## rock-salt CaS, ε_biax = +0.8% in the (111) plane
PBEsol results
lowest optical-branch frequency at the BZ center (negative for an imaginary mode): 225.2 cm^-1
average κ_L at 300 K: 25.44 W/(m·K)
lattice thermal conductivity κ_⊥ (normal to c) at 300 K: 25.42 W/(m·K)
lattice thermal conductivity κ_L along c at 300 K: 25.50 W/(m·K)
average κ_L at 300 K (isotopically pure): 27.29 W/(m·K)

## Al2NP (P-4m2)
PET-OMAD-S (machine-learned potential) results
remark: without LO-TO splitting
maximum zone-center phonon frequency (no LO-TO splitting): 533 cm^-1

## 2H-AgCoO2 (P63/mmc)
PBEsol results
ρ: 7.718 g cm⁻³
average nearest-neighbor distance: 1.948 Å
a: 2.843 Å
c-axis length: 12.22 Å
average Co-site bond length (6 nearest neighbors): 1.895 Å

## wurtzite LiI
PET-OMAD-S (machine-learned potential) results
Debye temperature from elastic constants: 107.4 K
expt.: LiI (NaCl structure, Fm-3m): Debye temperature 177 K (298 K, from elastic constants, from room-temperature elastic constants)

## GaAl2PAs2 (I-4m2)
PBEsol results
V/N: 22.0 Å³/atom

## ordered Ta0.5Nb0.5C (P4/mmm)
WC results
formation energy from the elements: -0.66 eV per atom

## WMoCSi (Pmm2)
SevenNet-0 (machine-learned potential) results
remark: doubtful: it relaxed to a cell whose proportions differ from the given one's by over 8%
B_0: 242 GPa

## zinc-blende CuBr
GFN1-xTB (tight binding) results
V/N: 24.5 Å³/atom
expt.: volume 23.09 Å³/atom (diffraction)